Ho2InGe2 (P4/mbm): theory against experiment

Volume
- calculated, r2SCAN: 22.28 Å³/atom
- lab: 21.81 Å³/atom (120 K, diffraction)